Benchmark for CsNi(SCN)3 (P21/c)

Volume: experiment: 20.97 Å³/atom (293 K, diffraction) | calculated: r2SCAN+rVV10 20.29 Å³/atom; r2SCAN 21.25 Å³/atom